Simulation summary

EuGe₂P₂ (P4₂mc) by PBE+U → lattice constant a 7.537 Å, lattice constant c 8.333 Å
Nb2CSi (R-3m) by PBE → lattice constant a 3.179 Å, lattice constant c 19.54 Å, density 6.578 g/cm³, mean distance to the nearest neighbour 2.331 Å, shortest distance from Si to its first shell of neighbours 2.769 Å, longest distance from Si to its first shell of neighbours 2.769 Å
HfMo₃N₆W₂ (P-3m1), +2.25% biaxial strain parallel to (11-20) by PBEsol → lattice constant a 2.897 Å, lattice constant c 17.54 Å, density 12.19 g/cm³, mean distance to the nearest neighbour 2.188 Å, shortest distance from N to its first shell of neighbours 2.170 Å, longest distance from N to its first shell of neighbours 2.288 Å
AlSn₃V₁₂ (Pmmm), +2.25% biaxial strain parallel to (100) by r2SCAN → lattice constant a 4.797 Å, lattice constant b 5.046 Å, lattice constant c 9.943 Å, density 6.860 g/cm³, mean distance to the nearest neighbour 2.453 Å, shortest distance from Al to its first shell of neighbours 2.671 Å
O₄RuV (Cmmm), -1.5% biaxial strain parallel to (001) by PBEsol → lattice constant a 6.422 Å, lattice constant b 6.522 Å, lattice constant c 2.795 Å, density 6.127 g/cm³, mean distance to the nearest neighbour 1.887 Å, shortest distance from V to its first shell of neighbours 1.869 Å
VPtSSe3 (P3m1) by PBE+D3(BJ) → lattice constant a 3.581 Å, lattice constant c 10.48 Å, density 7.348 g/cm³, mean distance to the nearest neighbour 2.470 Å, shortest distance from Se to its first shell of neighbours 2.487 Å, longest distance from Se to its first shell of neighbours 2.549 Å
MoS₄Ti (P-6m2), under 2 GPa by PBE+D3(BJ) → lattice constant a 3.198 Å, lattice constant c 11.57 Å, density 4.406 g/cm³, mean distance to the nearest neighbour 2.401 Å, shortest distance from Ti to its first shell of neighbours 2.395 Å, longest distance from Ti to its first shell of neighbours 2.395 Å
GeP, sheet by LDA → lattice constant a 3.578 Å, lattice constant b 20.96 Å, mean distance to the nearest neighbour 2.324 Å, height between the outermost atoms 4.902 Å, shortest distance from Ge to its first shell of neighbours 2.317 Å, longest distance from Ge to its first shell of neighbours 2.441 Å
β-SeSn by rev-vdW-DF2 → lattice constant a 4.265 Å, lattice constant b 11.76 Å, lattice constant c 4.272 Å, density 6.128 g/cm³, mean distance to the nearest neighbour 2.742 Å, shortest distance from Se to its first shell of neighbours 2.742 Å; vs experiment: SeSn (Pnma): density = 6.2 g/cm³
Cr₂Fe₁₀Tb (Immm) by PBE → lattice constant a 4.661 Å, lattice constant b 8.354 Å, lattice constant c 8.442 Å
O₃PbSe, two-dimensional structure by PBEsol → lattice constant a 5.887 Å, lattice constant b 6.739 Å, mean distance to the nearest neighbour 1.830 Å, height between the outermost atoms 2.609 Å, shortest distance from Pb to its first shell of neighbours 2.310 Å, longest distance from Pb to its first shell of neighbours 2.615 Å
In4P2AsSb (P-4m2), at 2 GPa by PBEsol → lattice constant a 4.262 Å, lattice constant c 12.05 Å, density 5.446 g/cm³, mean distance to the nearest neighbour 2.581 Å, shortest distance from Sb to its first shell of neighbours 2.740 Å, longest distance from Sb to its first shell of neighbours 2.740 Å
B₃GdO₆ (C2/c) by PBE+U → lattice constant a 9.845 Å, lattice constant b 8.180 Å, lattice constant c 6.307 Å, β of the conventional cell 126.9 °; vs experiment: b = 8.023 Å (single crystal, single-crystal X-ray diffraction, on the paper's own axes)
calcite-type ScBO3 (R-3c) by PBEsol → lattice constant a 4.765 Å, lattice constant c 15.22 Å, density 3.455 g/cm³, mean distance to the nearest neighbour 1.531 Å, shortest distance from O to its first shell of neighbours 1.384 Å, longest distance from O to its first shell of neighbours 1.384 Å; vs experiment: a = 4.76, c = 15.3 Å (G0_1 type), density = 3.45 g/cm³ (calcite type)
CoNiPd (P3m1), -3% biaxial strain parallel to (11-20) by PBEsol → lattice constant a 2.552 Å, lattice constant c 6.012 Å, density 10.66 g/cm³, mean distance to the nearest neighbour 2.412 Å, shortest distance from Co to its first shell of neighbours 2.351 Å, longest distance from Co to its first shell of neighbours 2.668 Å
FeO₆Pb₂Ta (P4/mmm) by PBEsol (remark: not the ground state) → lattice constant a 3.943 Å, lattice constant c 8.025 Å, density 9.943 g/cm³, mean distance to the nearest neighbour 2.105 Å, shortest distance from Pb to its first shell of neighbours 2.630 Å, longest distance from Pb to its first shell of neighbours 3.009 Å
Si₃TiV₄ (I4/mcm) by r2SCAN → lattice constant a 9.508 Å, lattice constant c 4.685 Å, density 5.268 g/cm³, mean distance to the nearest neighbour 2.456 Å
NbSe₅Ta (Cm), +1.5% strain applied along the [001] axis by PBE → lattice constant a 10.19 Å, lattice constant b 8.597 Å, lattice constant c 6.791 Å, density 4.911 g/cm³, mean distance to the nearest neighbour 2.402 Å, shortest distance from Ta to its first shell of neighbours 2.358 Å
NiRu (R-3m), -1.6% biaxial strain parallel to (0001) by LDA → lattice constant a 2.528 Å, lattice constant c 12.45 Å, density 11.54 g/cm³, mean distance to the nearest neighbour 2.528 Å, shortest distance from Ni to its first shell of neighbours 2.528 Å, longest distance from Ni to its first shell of neighbours 2.537 Å
GaSbSe₂Te (Cm), -1% biaxial strain parallel to (100) by PBE+D3(BJ) → lattice constant a 18.95 Å, lattice constant b 3.904 Å, lattice constant c 6.835 Å, density 6.312 g/cm³, mean distance to the nearest neighbour 2.714 Å, shortest distance from Sb to its first shell of neighbours 2.742 Å
As₃HfSeZr (P4mm), +3% biaxial strain parallel to (110) by LDA → lattice constant a 3.762 Å, lattice constant c 8.144 Å, density 8.271 g/cm³, mean distance to the nearest neighbour 2.711 Å, shortest distance from Hf to its first shell of neighbours 2.765 Å, longest distance from Hf to its first shell of neighbours 2.895 Å
GeZr (Fm-3m) by LDA → lattice constant a 5.362 Å, density 7.058 g/cm³, mean distance to the nearest neighbour 2.681 Å
Ni₃PdSi₄ (Pm) by PBEsol → lattice constant a 5.248 Å, lattice constant b 3.351 Å, lattice constant c 5.699 Å, density 6.542 g/cm³, mean distance to the nearest neighbour 2.299 Å, β of the conventional cell 90.27 °
CRu₂Te (Pmn2₁) by PBE → lattice constant a 3.044 Å, lattice constant b 7.476 Å, lattice constant c 5.499 Å, density 9.069 g/cm³, mean distance to the nearest neighbour 2.155 Å, shortest distance from Te to its first shell of neighbours 2.643 Å